Calculated properties

Crystal & Space group & System & measured & Functional & Volume [Å³/atom] \\
\hline
SrAu2GeSn & Imm2 & - & - & r²SCAN+rVV10 & 22.6 \\
Ga4In2PSb5 & P3m1 & (11-20) plane strained biaxially by +2.4% & - & r2SCAN & 30.5 \\
IrCu & P4mm & - & - & HSE06 & 13.1 \\
InAl2N3 & P3m1 & +1.5% [0001] uniaxial strain & - & r2SCAN & 12.2 \\
KYSSe & R3m & - & - & r2SCAN & 27.4 \\
TaRh5 & P-62m & - & - & PET-MAD-S 1.6 (machine-learned potential) & 14.3 \\
L21 TiCu2Al & - & (001) plane strained biaxially by -1.6% & unstrained TiCu2Al (Fm-3m): volume 13.66 Å³/atom (diffraction) & r2SCAN & 13.2 \\
antiperovskite Sr3PbO & Pm-3m & -1% biaxial strain in the (110) plane & unstrained Sr3PbO (Pm-3m): volume 27.32 Å³/atom (diffraction) & HSE06 & 27.2 \\
strontium metavanadate & C2/m & 4 GPa & SrV2O6 (Pnma) at ambient pressure: volume 12.49 Å³/atom (diffraction) & r2SCAN & 12.4 \\
MgGeBi2 & I-42d & - & - & PBEsol & 34.0 \\
Y3Si & Pm-3m & - & - & PET-OMat-S (machine-learned potential) & 25.3 \\
PdAuNiIn & Pmmm & - & - & PBEsol & 15.3 \\
ClBr & P21/c & - & - & rVV10 & 29.7 \\
Ta2Ti2GeSi & P4mm & - & - & vdW-DF-cx & 15.7 \\
aluminium monotelluride & Fm-3m & -1.5% [001] uniaxial strain & - & HSE06 & 24.3 \\
Ta2Mo2C3 & R3m & - & - & PET-MAD-S 1.6 (machine-learned potential) & 11.7 \\